DFT results

MACE-MPA-0 (machine-learned potential) run on Ga2AsBi (R3m) finished: volume = 28.5 Å³ per atom
SevenNet-l3i5 (machine-learned potential) run on orthorhombic ordered Cd0.5Zn0.5O (No. 26) finished: volume = 14.6 Å³ per atom
PBEsol run on LiAlBr4 (Cmmm) finished: volume = 25.1 Å³ per atom
PBE run on monoclinic ordered PtGe0.5Si0.5 (No. 11) finished: volume = 16.2 Å³ per atom
PBEsol run on orthorhombic NbTiGe2 (No. 65) finished: volume = 16.0 Å³ per atom
MACE-MPA-0 (machine-learned potential) run on tetragonal ordered Sn0.75Ge0.25 (No. 115) finished: volume = 32.3 Å³ per atom
PBE+D3(BJ) run on P-gold monobromide finished: volume = 27.2 Å³ per atom [measured: volume = 28.02 Å³/atom (diffraction)]
PBE run on Ta2Co (I4/mcm) finished: volume = 15.6 Å³ per atom [measured: volume = 15.49 Å³/atom (diffraction)]
PBEsol run on zinc-blende CdTe (F-43m) finished: volume = 33.8 Å³ per atom [measured: volume = 34.01 Å³/atom (diffraction)]
r2SCAN run on monoclinic InAlSc4N6 (No. 12) finished: volume = 11.1 Å³ per atom
PBE run on CeSiO4 (I41/amd) finished: volume = 13.0 Å³ per atom [measured: volume = 12.49 Å³/atom (diffraction)]
EAM (force field) run on molybdenum finished: volume = 15.6 Å³ per atom [measured: volume = 15.57 Å³/atom (diffraction)]
rev-vdW-DF2 run on monoclinic ordered Sn0.5Ge0.5S0.25Se0.75 (No. 6) finished: volume = 24.9 Å³ per atom
PBE run on monoclinic AlScGa4N6 (No. 8) finished: volume = 12.0 Å³ per atom
MACE-MPA-0 (machine-learned potential) run on monoclinic indium pyrosilicate (No. 12) finished: volume = 12.4 Å³ per atom [measured: volume = 11.89 Å³/atom (300 K, diffraction)]
r2SCAN run on La2AlGaO6 (R-3) finished: volume = 11.3 Å³ per atom
PET-OMat-S (machine-learned potential) run on monoclinic Ni3Co2Fe5 (No. 10) finished: volume = 11.2 Å³ per atom
PBE run on orthorhombic InZr2N3 (No. 71) finished: volume = 12.6 Å³ per atom
r2SCAN run on Ta2SiC (P4/mmm) finished: volume = 14.0 Å³ per atom
PBE run on hexagonal manganese(II) telluride (remark: not the ground state) finished: volume = 22.8 Å³ per atom [measured: volume = 25.20 Å³/atom (diffraction)]
PET-MAD-S 1.6 (machine-learned potential) run on HgZnSeTe (P3m1) finished: volume = 29.0 Å³ per atom
r2SCAN+D3(BJ) run on CdTeMoO6 (P-421m) finished: volume = 13.9 Å³ per atom [measured: volume = 14.05 Å³/atom (diffraction)]
PBE run on orthorhombic sodium tantalum oxide (No. 63) finished: volume = 17.2 Å³ per atom [measured: NaTaO3 (Pnma): volume = 12.54 Å³/atom (diffraction)]
PBEsol run on trigonal AlInCO (No. 156) finished: volume = 13.7 Å³ per atom